Calculated properties

Formula, Symmetry, Theory, Remark, Result, experiment
triclinic zinc molybdate, -, HSE06, -, theoretical least direct gap 5.17 eV; theoretical band gap with spin-orbit coupling 5.10 eV, "optical gap = 3.96 eV (roughly, as the cut-off of a 2 mm thickness, at an unstated temperature, by optical transmission, on a single crystal)"
orthorhombic Mo4Y4O11, "Pbam, orthorhombic", r²SCAN, -, theoretical least direct gap 0.30 eV, -
spinel cadmium indium selenide, "Fd-3m, cubic", HSE06, -, theoretical least direct gap 1.19 eV; theoretical band gap with spin-orbit coupling 1.00 eV, "CdIn2Se4 (P-42m): band gap = 1.55 eV (photocurrent spectral response in a photoelectrochemical cell); CdIn2Se4 (β): smallest direct gap = 1.49 eV (300 K, absorption)"
zincblende beryllium sulfide, "F-43m, cubic", HSE06, -, theoretical least direct gap 6.81 eV; density 2.38 g/cm³; energy above competing phases -1197 meV/atom, "density = 2.36 g/cm³ (cubic, 298 K)"
hexagonal yttrium oxysulphide, -, HSE06, -, theoretical least direct gap 4.38 eV; theoretical band gap with spin-orbit coupling 4.08 eV; density 4.92 g/cm³; energy above competing phases -96 meV/atom, "band gap = 4.8 eV, density = 4.9 g/cm³ (hexagonal)"
Ge5As2Te8, P-3m1, HSE06, -, theoretical least direct gap 0.34 eV; theoretical band gap with spin-orbit coupling 0.10 eV, -
Ba2Zr7O16, R-3, HSE06, -, theoretical least direct gap 5.67 eV, -
trigonal CaSb4Te7, "P-3m1, trigonal", HSE06, -, theoretical least direct gap 0.76 eV; theoretical band gap with spin-orbit coupling 0.35 eV, -
BaCa2MgSi2O8, P-3, HSE06, -, theoretical least direct gap 7.07 eV, -
monoclinic NH4BAsO4F, "Cc, monoclinic", HSE06, -, theoretical least direct gap 6.85 eV; theoretical band gap with spin-orbit coupling 6.85 eV, -
ximengite (bismuth phosphate), -, HSE06, -, theoretical least direct gap 5.87 eV, -
BeGeP2, I-42d, HSE06+D3, -, theoretical least direct gap 1.81 eV; theoretical band gap with spin-orbit coupling 1.48 eV; density 3.56 g/cm³; energy above competing phases -38 meV/atom, -
orthorhombic Sc2TeS2, "Fddd, orthorhombic", HSE06, -, theoretical least direct gap 0.68 eV; theoretical band gap with spin-orbit coupling 0.62 eV, -
hexagonal rubidium magnesium fluoride, "P6_3/mmc, hexagonal", HSE06, -, theoretical least direct gap 9.33 eV, -
monoclinic Ga2Ge2O7, "P2_1/c, monoclinic", HSE06, -, theoretical least direct gap 4.48 eV; theoretical band gap with spin-orbit coupling 4.48 eV, -
stannite InZn2CuSe4, -, HSE06, -, theoretical least direct gap 1.48 eV; theoretical band gap with spin-orbit coupling 1.38 eV, -
Ag2Al2SeS3, C2, HSE06, -, theoretical least direct gap 2.95 eV, -
tetragonal In2CuLiTe4, "I-4, tetragonal", HSE06, -, theoretical least direct gap 1.58 eV; theoretical band gap with spin-orbit coupling 1.31 eV, -
BiInO4, P2/c, HSE06, -, theoretical least direct gap 1.28 eV; theoretical band gap with spin-orbit coupling 1.31 eV; density 8.30 g/cm³; energy above competing phases 59 meV/atom, -
monoclinic Ga5As3Te3, "Pc, monoclinic", HSE06, -, theoretical least direct gap 0.59 eV; theoretical band gap with spin-orbit coupling 0.49 eV, -
monoclinic Ba2Cd2P2O11Se, "P2_1/c, monoclinic", HSE06, -, theoretical least direct gap 5.65 eV, -
RbAg3Te2, C2/m, r2SCANh, -, theoretical least direct gap 1.18 eV; theoretical band gap with spin-orbit coupling 1.05 eV; density 6.31 g/cm³; energy above competing phases -17 meV/atom, -
monoclinic AgErBaS3, "C2/m, monoclinic", r²SCAN, 4f levels left out, theoretical least direct gap 1.30 eV, -
CaSiF6, R-3, HSE06, -, theoretical least direct gap 9.71 eV; density 2.49 g/cm³; energy above competing phases -68 meV/atom, CaSiF6 (phase not stated): density = 2.66 g/cm³ (291 K)
orthorhombic Sr(OH)I (strontium hydroxide iodide), "Pnma, orthorhombic", HSE06, -, theoretical least direct gap 4.87 eV; theoretical band gap with spin-orbit coupling 4.72 eV, -
orthorhombic Cs2O2 (cesium peroxide), "Immm, orthorhombic", HSE06, -, theoretical least direct gap 3.20 eV, -
Na2AsS3, P21/c, HSE06, -, theoretical least direct gap 2.97 eV; theoretical band gap with spin-orbit coupling 2.93 eV; density 2.29 g/cm³; energy above competing phases 46 meV/atom, -
monoclinic Ba(SCN)2 (barium thiocyanate), "C2/c, monoclinic", HSEsol, -, theoretical least direct gap 5.06 eV; theoretical band gap with spin-orbit coupling 5.04 eV; density 2.84 g/cm³; energy above competing phases 205 meV/atom, -
monoclinic Mg3NaKO4, "Cm, monoclinic", HSE06, -, theoretical least direct gap 4.10 eV, -
tetragonal ZnLa2BaO5, "I4/mcm, tetragonal", r²SCAN, -, theoretical least direct gap 3.89 eV, -
rhombohedral SbSiTe3, "R-3, rhombohedral", optB86b-vdW, -, theoretical least direct gap 0.37 eV, "band gap = 0.6 eV (powder, optical absorption edge)"
rhombohedral Mn3Ni2O8, "R-3m, rhombohedral", r2SCAN+U, -, theoretical least direct gap 2.28 eV, -